Compound; Symmetry; Case; Theory; Result; experimental value
CaSnPb2; P4/mmm; -; r²SCAN; "lattice constant a 4.861 Å; lattice constant c 4.877 Å; density 8.260 g/cm³; mean distance to the nearest neighbour 3.437 Å"; -
Ge3C; No. 186; +0.75% biaxial strain in the (0001) plane; PBE; "lattice constant a 3.684 Å; lattice constant c 12.28 Å; density 5.288 g/cm³; mean distance to the nearest neighbour 2.151 Å; shortest distance from C to its first shell of neighbours 2.012 Å; longest distance from C to its first shell of neighbours 2.205 Å"; -
B2 TaRu; -; -; PBEsol; "lattice constant a 3.140 Å; density 15.12 g/cm³; mean distance to the nearest neighbour 2.720 Å"; "a = 3.187 Å (diffraction); TaRu (L1_0, P4/mmm): density 14.83 g/cm³"
vanadium dioxide; No. 87; spins ferromagnetic; PBE; "lattice constant a 10.12 Å; lattice constant c 2.853 Å; density 3.768 g/cm³; mean distance to the nearest neighbour 1.854 Å"; "VO2 (VO2 (A_H), I4/m): a = 8.476, c = 3.824 Å; VO2 (monoclinic, P21/c): density 4.65 g/cm³ (X-ray density)"
MnCr2CGe; No. 140; -; PBE; "lattice constant a 5.337 Å; lattice constant c 8.018 Å"; -
ruthenium metal; -; at 2 GPa; PBEsol; "lattice constant a 2.684 Å; lattice constant c 4.243 Å; density 12.68 g/cm³; mean distance to the nearest neighbour 2.627 Å; shortest distance from Ru to its first shell of neighbours 2.627 Å; longest distance from Ru to its first shell of neighbours 2.684 Å"; "Ru (P63/mmc) at ambient pressure: a = 2.704, c = 4.278 Å (powder, X-ray diffraction); Ru (hcp, P63/mmc) at ambient pressure: density 12.2 g/cm³ (293 K)"
Ga3AlN4; Pmc21; -3% uniaxial strain along [100]; PBE; "lattice constant a 3.099 Å; lattice constant b 11.16 Å; lattice constant c 5.218 Å; density 5.375 g/cm³; mean distance to the nearest neighbour 1.923 Å; shortest distance from N to its first shell of neighbours 1.895 Å"; -
FeCoNi; No. 156; -; PBE; "lattice constant a 2.498 Å; lattice constant c 6.199 Å; density 8.597 g/cm³; mean distance to the nearest neighbour 2.498 Å; shortest distance from Ni to its first shell of neighbours 2.498 Å; longest distance from Ni to its first shell of neighbours 2.516 Å"; -
Nb3Co3SnGeSi2; No. 6; +1% uniaxial strain along [100]; r²SCAN; "lattice constant a 6.223 Å; density 7.523 g/cm³; mean distance to the nearest neighbour 2.382 Å"; -
anti-NiAs-type niobium mononitride; -; -; r²SCAN; "lattice constant a 2.969 Å; lattice constant c 5.582 Å; density 8.332 g/cm³; mean distance to the nearest neighbour 2.210 Å; shortest distance from N to its first shell of neighbours 2.210 Å; longest distance from N to its first shell of neighbours 2.210 Å"; "a = 2.965, c = 5.535 Å (δ', hexagonal); NbN (hexagonal): density 8.43 g/cm³"
MoSTe; No. 160; +1% uniaxial strain along [1-100]; r2SCAN+D3(BJ); "lattice constant a 3.373 Å; lattice constant c 19.47 Å; density 6.676 g/cm³; mean distance to the nearest neighbour 2.519 Å; shortest distance from Te to its first shell of neighbours 2.707 Å; longest distance from Te to its first shell of neighbours 2.715 Å"; -
tetragonal CsAuCl3 perovskite; No. 139; -; PBEsol; "lattice constant a 7.322 Å; lattice constant c 10.83 Å; density 4.991 g/cm³; mean distance to the nearest neighbour 2.592 Å; shortest distance from Au to its first shell of neighbours 2.294 Å; longest distance from Au to its first shell of neighbours 2.333 Å"; a = 7.49, c = 10.87 Å (tetragonal perovskite superlattice)